Computed values

Calculations on SrCaSn2O6 in Fm-3m with MACE-MPA-0 (machine-learned potential) yield a V/N of 13.7 Å³/atom.
With PBE+D3(BJ), we obtain for CdI2-type stannic selenide a V/N of 25.5 Å³/atom. Measurements on it find a volume of 25.73 Å³/atom (diffraction).
With DFT (PBEsol), we obtain for AuCsO2 in P63/mmc, hexagonal a V/N of 16.5 Å³/atom.
With DFT (r2SCAN), we obtain for Al2C4TaTi5 in P3m1, trigonal (+1.2% biaxial strain in the (0001) plane) a V/N of 13.0 Å³/atom.
With DFT (PBE), we obtain for Ge3Sb2Se3Te3 in C2/m, monoclinic a V/N of 28.2 Å³/atom.
Calculations on HfN3NbTi in P-3m1, trigonal with DFT (PBEsol) yield a V/N of 10.4 Å³/atom.
With DFT (PBEsol), we obtain for Ge2HfSe8Zr in C222, orthorhombic (at 1 GPa) a V/N of 26.6 Å³/atom.
With DFT (PBE), we obtain for S4SeSn5 in Immm, orthorhombic (+1% biaxial strain in the (001) plane) a V/N of 25.9 Å³/atom.
With DFT (PBEsol), we obtain for CdO3Zn2 in I-4m2, tetragonal (+1.5% biaxial strain in the (001) plane) a V/N of 13.2 Å³/atom.
With SevenNet-0+D3(BJ) (machine-learned potential), we obtain for HfO8Zr3 in Amm2, orthorhombic a V/N of 11.4 Å³/atom.
With DFT (PBEsol), we obtain for GaMgN4ScSn in Pm, monoclinic a V/N of 13.3 Å³/atom.
With MACE-MPA-0 (machine-learned potential), we obtain for Al3C6Hf4 in P63/mmc, hexagonal a V/N of 12.1 Å³/atom.
Calculations on AlB3P4 in P-43m, cubic (+1.5% uniaxial strain along [111]) with GFN1-xTB (tight binding) yield a V/N of 14.5 Å³/atom.
Calculations on rock-salt NaCl (at 3 GPa) with DFT (PBE) yield a V/N of 20.8 Å³/atom. In experiments on NaCl (Fm-3m) at ambient pressure, the volume is 22.43 Å³/atom (diffraction).
Calculations on Ga2AlP3 in C222 with DFT (PBE) yield a V/N of 20.9 Å³/atom.
With DFT (r2SCAN), we obtain for Sn3Ge5 in Pm a V/N of 27.3 Å³/atom.
With PET-OMat-S (machine-learned potential), we obtain for AuCuSn2 in Imm2, orthorhombic a V/N of 21.7 Å³/atom.
With DFT (PBEsol), we obtain for VTiGe2Si2 in F222 a V/N of 14.0 Å³/atom.
With DFT (LDA), we obtain for AlGaO3 in R32, rhombohedral (+0.5% biaxial strain in the (0001) plane) a V/N of 9.1 Å³/atom.
With Stillinger-Weber (force field), we obtain for CdZn3S4 in P3m1 (+3% biaxial strain in the (0001) plane) a V/N of 21.7 Å³/atom.
Calculations on γ-gallium monoselenide (+1.5% biaxial strain in the (0001) plane) with PBE+D3(BJ) yield a V/N of 24.9 Å³/atom. In the lab, unstrained GaSe (P63/mmc) shows a volume of 24.24 Å³/atom (diffraction).
Calculations on HfO8Ti2Zr in Pm, monoclinic (+3% uniaxial strain along [010]) with DFT (PBEsol) yield a V/N of 10.8 Å³/atom.
With PET-OMat-S (machine-learned potential), we obtain for Fe6MnPt in P4/mmm, tetragonal (+1% uniaxial strain along [110]) a V/N of 12.3 Å³/atom.
Calculations on 1T-TaSe2 in P-3m1 with DFT (LDA) yield a V/N of 20.5 Å³/atom. In the lab, TaSe2 (P63/mmc) shows a volume of 21.75 Å³/atom (diffraction).